Crystal, Symmetry, System, Theory, Remark, Result, experiment
Fe₅Co₂PtNi₂, P4mm, "iron-site gold (next to 4 Co, 4 Fe and 4 Ni), Au doping level: 20%", GGA-PBEsol, -, average DOS within approximately ±0.4 eV of the Fermi level 0.941 states/eV per atom; spin polarisation near the Fermi level -52.66 %; total spin magnetic moment of the cell 15.72 μ_B; maximum site-projected spin moment 2.772 μ_B, -
KCrP2S7, C2, -, rev-vdW-DF2+U, -, maximum site-projected spin moment 3.169 μ_B, -
ordered Na₀.₇₅Li₀.₂₅Ta₀.₅Nb₀.₅O₃, Cm, -, SevenNet-0+D3(BJ) (machine-learned potential), -, volume per atom 16.1 Å³ per atom, -
BiAs3Al4O12, R3m, -, GGA-PBE, -, electron band mass 0.62 m₀, -
GaAl₂N₃, Cm, "gallium-site zinc (site 2 of 2), 1 out of 6", HSEsol, -, calculated widest band gap in the vicinity of the Fermi level 3.762 eV; calculated E_gap (HOMO-LUMO) 0.000 eV, "GaAl2N3 (alloy, P63mc): band gap 4.87 eV (film, optical transmittance and reflectance)"
NbW₃Ti₂C₆, C2/m, "(010) slab, slab thickness = 4.6 Å", GGA-PBE, -, calculated energy gap 0.00 eV, -
gamma-TeO₂, -, "(010) slab, slab thickness = 7.7 Å", GGA-PBE, -, conduction band minimum below the vacuum level 2.82 eV, -
Pb₃Sn₂S₅, C2/m, "(010) slab, slab thickness = 8.8 Å", GGA-PBEsol, -, IP 4.10 eV, -
ordered Al₀.₄Ga₀.₆As, Cm, "aluminum-site titanium (site 2 of 2), 1 out of 6", GGA-PBE, -, unit-cell parameter a 7.069 Å; unit cell dimension b 4.083 Å; unit cell dimension c 16.80 Å; mean dopant-site bond length (CN = 4) 2.520 Å; atomic volume change ΔΩ/Ω_0 0.916 %, -
α-Al₂O₃, R3̄c, "(0001) slab, slab thickness = 10.8 Å", HSE06@PBE, -, conduction band minimum below the vacuum level 1.37 eV, Al2O3 (amorphous): electron affinity 3 eV
AlBAs₂, R3m, "(112̄0) slab, slab thickness = 9.3 Å", PBEsol+D3(BJ), -, conduction band minimum below the vacuum level 4.43 eV, -
HfZrSO₃, Amm2, -, TPSS, doubtful: it includes the strain energy of another functional's geometry, mixing energy relative to HfZrO₄ and HfZrS₄ in the Cmmm structure 80.56 meV per atom, -
ordered Ni₂Ge₀.₅Si₀.₅, Pmn2₁, -, AM05, -, average DOS within approximately ±0.4 eV of the Fermi level 0.442 states/eV per atom, -
Ti3Pb, P63/mmc, "(0001) surface, 4.7 Å film", EAM (force field), -, surface energy per unit area 0.79 J m⁻², -
HfNbCN, R3m, "(112̄0) slab, slab thickness = 7.9 Å", r2SCAN+rVV10, doubtful: it includes the strain energy of another functional's geometry, surface energy per unit area 3.48 J m⁻², -
InGaAsBi, R3m, "(112̄0) slab, slab thickness = 4.4 Å", GGA-PBEsol, -, IP 4.72 eV, -
wolframite-type MnMoO₄, -, "manganese-site gallium, 1 out of 4", r²SCAN, not the ground state; doubtful, calculated widest band gap in the vicinity of the Fermi level 0.368 eV, -
LaLuO2Cl2, Imma, -, RPBE, doubtful, hole conductivity effective mass (directional harmonic mean) 1.724 m₀, -
CoAg, R3̄m, "(112̄0) slab, slab thickness = 6.8 Å", GGA-PBE, -, vacuum work function 4.28 eV, -
FeSi-type AuBe, -, "(001) slab, slab thickness = 9.3 Å", GGA-PBE, doubtful: it includes the strain energy of another functional's geometry, surface energy per unit area 1.35 J m⁻², -
WMo3S4Se4, Cm, "V substituting for Mo (site 3 of 3), 8.33% V", PBE+D3(BJ), doubtful, total spin magnetic moment of the cell 0.159 μ_B; maximum site-projected spin moment 0.033 μ_B, -
rocksalt SrTe, -, -, GGA-PBEsol, -, volume per atom 36.1 Å³ per atom, -
hexagonal YH3O3, P63/m, -, B3LYP, -, calculated energy gap 6.07 eV, -
orthorhombic CuSe₂, -, "(010) slab, slab thickness = 6.1 Å", GGA-PBE, -, vacuum work function 5.10 eV, -